At the PET-OMat-S (machine-learned potential) level, ScHfMo4 in F-43m shows a shear modulus (Hill average) of 52.64 GPa, a Young's modulus (Hill average) of 143.7 GPa, an elastic constant C11 of 238.4 GPa, an elastic constant C12 of 147.6 GPa, an elastic constant C44 of 58.12 GPa and a Poisson's ratio (Hill average) of 0.365.

At the PET-OMat-S (machine-learned potential) level, Hf3NiN in Cmcm shows a shear modulus (Hill average) of 80.06 GPa, a Young's modulus (Hill average) of 206.7 GPa, a Poisson's ratio (Hill average) of 0.291, a longitudinal speed of sound in a polycrystal of 4.593 km/s, a transverse speed of sound in a polycrystal of 2.494 km/s and an elastic Debye temperature of 330.9 K.

According to PBEsol, NaCdBi in F-43m has a shear modulus (Hill average) of 14.39 GPa, a Young's modulus (Hill average) of 37.48 GPa, an elastic constant C11 of 48.82 GPa, an elastic constant C12 of 22.96 GPa, an elastic constant C44 of 15.45 GPa and a Poisson's ratio (Hill average) of 0.302.

At the PET-OMAD-S (machine-learned potential) level, La6P2Se3S in C2 shows a shear modulus (Hill average) of 24.71 GPa, a Young's modulus (Hill average) of 66.71 GPa, a highest zone-centre vibration of the computed cell of 251.1 cm⁻¹, an energy of mixing from La3PSe2 and La3PS2 in the Immm structure of 0.201 meV/atom, a Poisson's ratio (Hill average) of 0.350 and a longitudinal speed of sound in a polycrystal of 4.214 km/s.

According to PBEsol, Au4Pd3 in I4/mmm has a shear modulus (Hill average) of 43.82 GPa, a Young's modulus (Hill average) of 122.0 GPa, an elastic constant C11 of 253.6 GPa, an elastic constant C12 of 135.3 GPa, an elastic constant C13 of 173.1 GPa and an elastic constant C33 of 216.9 GPa.

At the PET-OMat-S (machine-learned potential) level, Cu2CdSiSSe3 in Cm shows a shear modulus (Hill average) of 24.63 GPa, a Young's modulus (Hill average) of 65.36 GPa, a highest zone-centre vibration of the computed cell of 440.2 cm⁻¹, a Poisson's ratio (Hill average) of 0.327, a longitudinal speed of sound in a polycrystal of 4.357 km/s and a transverse speed of sound in a polycrystal of 2.211 km/s.

At the PBEsol level, YPdCu4 in R3m shows a shear modulus (Hill average) of 50.67 GPa, a Young's modulus (Hill average) of 134.4 GPa, an elastic constant C11 of 205.1 GPa, an elastic constant C12 of 105.6 GPa, an elastic constant C13 of 93.55 GPa and an elastic constant C33 of 172.3 GPa.

At the PET-OMat-S (machine-learned potential) level, IrSi2 in Pnnm shows a shear modulus (Hill average) of 76.38 GPa, a Young's modulus (Hill average) of 199.0 GPa, a highest zone-centre vibration of the computed cell of 440.8 cm⁻¹, a Poisson's ratio (Hill average) of 0.302, a longitudinal speed of sound in a polycrystal of 5.547 km/s and a transverse speed of sound in a polycrystal of 2.952 km/s.

At the PET-OMAD-S (machine-learned potential) level, Cu2GeS3 in Imm2 shows a shear modulus (Hill average) of 29.48 GPa, a Young's modulus (Hill average) of 79.04 GPa, a Poisson's ratio (Hill average) of 0.341, a longitudinal speed of sound in a polycrystal of 5.166 km/s, a transverse speed of sound in a polycrystal of 2.541 km/s and an elastic Debye temperature of 324.5 K. As measured, Cu2GeS3 (Cc) has a Debye temperature of 254 K (300 K). As measured, Cu2GeS3 (high-temperature cubic, F-43m) has a longitudinal speed of sound of 5.66 km/s (polycrystal, ultrasonic).

According to PET-OMat-S (machine-learned potential), Rb3Sc2AlSb3H3 in R3 has a shear modulus (Hill average) of 7.17 GPa, a Young's modulus (Hill average) of 19.29 GPa, a highest zone-centre vibration of the computed cell of 1535 cm⁻¹, an energy of mixing from RbScSbH and RbAlSbH in the P3m1 structure of 14.04 meV/atom, a Poisson's ratio (Hill average) of 0.344 and a longitudinal speed of sound in a polycrystal of 3.010 km/s.

At the PBEsol level, Hg2SiSeS3 in P1 shows a shear modulus (Hill average) of 19.31 GPa, a Young's modulus (Hill average) of 49.10 GPa, a highest zone-centre vibration of the computed cell of 499.1 cm⁻¹, an energy of mixing from Hg2SiS4 and Hg2SiSe4 in the I-4 structure of 1.506 meV/atom, a Poisson's ratio (Hill average) of 0.272 and a longitudinal speed of sound in a polycrystal of 3.159 km/s.

At the SevenNet-l3i5 (machine-learned potential) level, Cd3Zn2SSe4 in R3m shows a shear modulus (Hill average) of 16.74 GPa, a Young's modulus (Hill average) of 45.18 GPa, an elastic constant C11 of 74.89 GPa, an elastic constant C12 of 37.32 GPa, an elastic constant C13 of 34.61 GPa and an elastic constant C33 of 88.05 GPa.

At the MACE-MPA-0 (machine-learned potential) level, Cu2ZnSnSeTe3 in Cm shows a shear modulus (Hill average) of 17.70 GPa, a Young's modulus (Hill average) of 46.97 GPa, a Poisson's ratio (Hill average) of 0.327, a longitudinal speed of sound in a polycrystal of 3.480 km/s, a transverse speed of sound in a polycrystal of 1.763 km/s and an elastic Debye temperature of 193.3 K.

At the PET-OMAD-S (machine-learned potential) level, Ti3MoRu2 in Cmmm shows a shear modulus (Hill average) of 67.60 GPa, a Young's modulus (Hill average) of 181.2 GPa, a Poisson's ratio (Hill average) of 0.340, a longitudinal speed of sound in a polycrystal of 5.748 km/s, a transverse speed of sound in a polycrystal of 2.827 km/s and an elastic Debye temperature of 388.0 K.

At the PET-OMAD-S (machine-learned potential) level, CaInSe2 in P4/mmm shows a shear modulus (Hill average) of 21.83 GPa, a Young's modulus (Hill average) of 57.13 GPa, an elastic constant C11 of 82.52 GPa, an elastic constant C12 of 40.78 GPa, an elastic constant C13 of 26.77 GPa and an elastic constant C33 of 93.65 GPa.

At the PET-OMAD-S (machine-learned potential) level, SiGe8C in R3m shows a shear modulus (Hill average) of 42.60 GPa, a Young's modulus (Hill average) of 107.7 GPa, an elastic constant C11 of 132.7 GPa, an elastic constant C12 of 47.52 GPa, an elastic constant C13 of 40.94 GPa and an elastic constant C33 of 160.1 GPa.

At the MACE-MPA-0 (machine-learned potential) level, Al3In3SbAs5 in Cm shows a shear modulus (Hill average) of 18.37 GPa, a Young's modulus (Hill average) of 48.53 GPa, a highest zone-centre vibration of the computed cell of 293.8 cm⁻¹, an energy of mixing from In6SbAs5 and Al6SbAs5 in the Cm structure of 9.610 meV/atom, a Poisson's ratio (Hill average) of 0.321 and a Vickers hardness (empirical estimate) of 2.775 GPa.

According to PET-OMat-S+D3(BJ) (machine-learned potential), In3PSb2 in P3m1 has a shear modulus (Hill average) of 17.37 GPa, a Young's modulus (Hill average) of 46.10 GPa, an elastic constant C11 of 67.80 GPa, an elastic constant C12 of 35.36 GPa, an elastic constant C13 of 27.07 GPa and an elastic constant C33 of 84.86 GPa.

At the MACE-MPA-0 (machine-learned potential) level, Sr2ScTaO6 in P4/mmm shows a shear modulus (Hill average) of 94.71 GPa, a Young's modulus (Hill average) of 234.8 GPa, an elastic constant C11 of 268.7 GPa, an elastic constant C12 of 98.03 GPa, an elastic constant C13 of 77.98 GPa and an elastic constant C33 of 307.5 GPa.

According to PBEsol, BaMg2Au in Cmcm has a shear modulus (Hill average) of 19.90 GPa, a Young's modulus (Hill average) of 50.07 GPa, a Poisson's ratio (Hill average) of 0.258, a longitudinal speed of sound in a polycrystal of 3.228 km/s, a transverse speed of sound in a polycrystal of 1.842 km/s and an elastic Debye temperature of 202.9 K.

At the PET-MAD-S 1.6 (machine-learned potential) level, BaCaAu2Bi2 in P-3m1 shows a shear modulus (Hill average) of 23.28 GPa, a Young's modulus (Hill average) of 59.90 GPa, an elastic constant C11 of 104.2 GPa, an elastic constant C12 of 49.95 GPa, an elastic constant C13 of 24.92 GPa and an elastic constant C33 of 51.59 GPa.

At the SevenNet-0 (machine-learned potential) level, GaSc2AlN4 in Pmmm shows a shear modulus (Hill average) of 138.9 GPa, a Young's modulus (Hill average) of 345.9 GPa, a Poisson's ratio (Hill average) of 0.245, a longitudinal speed of sound in a polycrystal of 9.227 km/s, a transverse speed of sound in a polycrystal of 5.364 km/s and an elastic Debye temperature of 811.0 K.

At the PET-OMAD-S (machine-learned potential) level, Ta2Nb2CN in P3m1 shows a shear modulus (Hill average) of 83.00 GPa, a Young's modulus (Hill average) of 222.0 GPa, an elastic constant C11 of 385.0 GPa, an elastic constant C12 of 122.4 GPa, an elastic constant C13 of 162.1 GPa and an elastic constant C33 of 382.9 GPa.

According to rVV10, YAuSTe in R-3m has a shear modulus (Hill average) of 8.26 GPa, a Young's modulus (Hill average) of 23.35 GPa, an elastic constant C11 of 79.20 GPa, an elastic constant C12 of 63.40 GPa, an elastic constant C13 of 24.72 GPa and an elastic constant C33 of 51.08 GPa.

According to PET-MAD-S 1.6 (machine-learned potential), Cu2MgGeSe4 in I-42m has a shear modulus (Hill average) of 22.21 GPa, a Young's modulus (Hill average) of 59.23 GPa, an elastic constant C11 of 77.18 GPa, an elastic constant C12 of 52.60 GPa, an elastic constant C13 of 49.70 GPa and an elastic constant C33 of 75.13 GPa.

According to PET-OMAD-S (machine-learned potential), FeSi in Pm-3m (pressurized to 3 GPa) has a shear modulus (Hill average) of 131.9 GPa, a Young's modulus (Hill average) of 337.3 GPa, an elastic constant C11 of 403.7 GPa, an elastic constant C12 of 180.0 GPa, an elastic constant C44 of 147.2 GPa and a Poisson's ratio (Hill average) of 0.279. Measurements on FeSi (P213) at ambient pressure find a shear modulus of 116.5 GPa (ultrasonic interferometry with synchrotron X-rays) and a Young's modulus of 312 GPa (polycrystal, 273 K, flexural resonance).

At the PET-MAD-S 1.6+D3(BJ) (machine-learned potential) level, SrSiAs2 in I-42d shows a shear modulus (Hill average) of 21.28 GPa, a Young's modulus (Hill average) of 56.26 GPa, an elastic constant C11 of 124.1 GPa, an elastic constant C12 of 50.01 GPa, an elastic constant C13 of 33.62 GPa and an elastic constant C33 of 49.64 GPa.

At the PET-OMAD-S (machine-learned potential) level, Cs2HgClBr3 in Immm shows a shear modulus (Hill average) of 6.23 GPa, a Young's modulus (Hill average) of 16.55 GPa, a Poisson's ratio (Hill average) of 0.328, a longitudinal speed of sound in a polycrystal of 2.271 km/s, a transverse speed of sound in a polycrystal of 1.149 km/s and an elastic Debye temperature of 114.8 K.

According to SevenNet-0 (machine-learned potential), Hf2AuNi in Amm2 has a shear modulus (Hill average) of 20.22 GPa, a Young's modulus (Hill average) of 57.88 GPa, a Poisson's ratio (Hill average) of 0.431, a longitudinal speed of sound in a polycrystal of 3.457 km/s, a transverse speed of sound in a polycrystal of 1.203 km/s and an elastic Debye temperature of 154.8 K.

At the Stillinger-Weber (force field) level, Hg4SeTe3 in Pmm2 shows a shear modulus (Hill average) of 15.11 GPa, a Young's modulus (Hill average) of 40.69 GPa, a Poisson's ratio (Hill average) of 0.346, a longitudinal speed of sound in a polycrystal of 2.811 km/s, a transverse speed of sound in a polycrystal of 1.362 km/s and an elastic Debye temperature of 143.2 K.

At the PET-OMAD-S (machine-learned potential) level, Li2GeS3 in Imm2 shows a shear modulus (Hill average) of 14.46 GPa, a Young's modulus (Hill average) of 38.39 GPa, a Poisson's ratio (Hill average) of 0.328, a longitudinal speed of sound in a polycrystal of 4.697 km/s, a transverse speed of sound in a polycrystal of 2.377 km/s and an elastic Debye temperature of 293.4 K.

At the PET-OMat-S (machine-learned potential) level, Cd3BiI3 in Pm shows a shear modulus (Hill average) of 4.48 GPa, a Young's modulus (Hill average) of 11.57 GPa, a Poisson's ratio (Hill average) of 0.291, a longitudinal speed of sound in a polycrystal of 1.774 km/s, a transverse speed of sound in a polycrystal of 0.963 km/s and an elastic Debye temperature of 89.59 K.